Formula	Symmetry	Case	Functional	Remark	Highest-frequency Γ mode without LO–TO splitting [cm⁻¹]	measured
rutile-type ZrO2	P42/mnm, tetragonal	-	DFT (PBEsol)	without LO-TO splitting	756	ZrO2 (monoclinic, P21/c): highest zone-centre phonon 757 cm⁻¹ (highest Raman-active mode, Raman spectroscopy)
SnSi2Ge3	I-4m2	-	r2SCAN meta-GGA	without LO-TO splitting	391	-
Pb2Al2La	P-3m1, trigonal	-	SevenNet-l3i5 (machine-learned potential)	without LO-TO splitting	264	-
NaCoO2	C2/m	-	MACE-MPA-0 (machine-learned potential)	doubtful: it relaxed to a cell whose proportions differ from the given one's by over 8%; without LO-TO splitting	400	NaCoO2 (alpha, three-layer hexagonal cell, R-3m): highest zone-centre phonon 586.4 cm⁻¹ (powder, 300 K, Raman)
Cu2AgCo	P2, monoclinic	-	EAM (force field)	without LO-TO splitting	257	-
InLiO	P4/mmm	+3% biaxial strain in the (110) plane	DFT (PBEsol)	without LO-TO splitting	400	-
antifluorite K2Se	-	-	PET-MAD-S 1.6+D3(BJ) (machine-learned potential)	without LO-TO splitting	130	-
Cd6S2Se3Te	P31m, trigonal	-	Stillinger-Weber (force field)	without LO-TO splitting	356	-
CuAu-I ordered Ga0.5In0.5As	-	at 1.5 GPa	DFT (PBEsol)	without LO-TO splitting	247	-
C	-	sheet	DFT (PBEsol)	without LO-TO splitting	1588	-
ordered Sn0.75Si0.25C	P-43m, cubic	+2.4% biaxial strain in the (001) plane, other dimensions held	DFT (PBE)	without LO-TO splitting	625	-
TaCr3CN3	P3m1, trigonal	-	r2SCAN meta-GGA	without LO-TO splitting	745	-
Sn2SrCaO6	P4/mmm, tetragonal	-	rigid-ion Morse (force field)	without LO-TO splitting	836	-
ZnCdSSe	P3m1, trigonal	-2.4% biaxial strain in the (0001) plane	DFT (PBE)	without LO-TO splitting	289	-
Ti2ZrN3	P-3m1, trigonal	-	PET-OMat-S (machine-learned potential)	without LO-TO splitting	553	-
ScAuZn	Cmcm	-	DFT (PBEsol)	without LO-TO splitting	227	-
ω-Ta	P6/mmm, hexagonal	-	EAM (force field)	without LO-TO splitting	144	-
Cd4Pt3	C2/m, monoclinic	-	PET-OMat-S (machine-learned potential)	without LO-TO splitting	173	-
Hf3Zr2C2N3	Cm	-	PET-OMAD-S (machine-learned potential)	without LO-TO splitting	626	-
BiInSrBaSe6	F-43m, cubic	-	MACE-MPA-0 (machine-learned potential)	without LO-TO splitting	196	-
Al2CuNi	P4/mmm, tetragonal	on the lattice of RuCuAl2	DFT (PBEsol)	doubtful: differences from other cells or methods may come from unequal k-meshes, smearings or other settings; without LO-TO splitting	316	-
InGa4As5	R3m	-	GFN1-xTB (tight binding)	without LO-TO splitting	256	-
Mo2Se3Te	P3m1	-1% biaxial strain in the (0001) plane	PET-OMAD-S+D3(BJ) (machine-learned potential)	without LO-TO splitting	353	-
A15 AuV3	-	-	PET-OMat-S (machine-learned potential)	without LO-TO splitting	271	-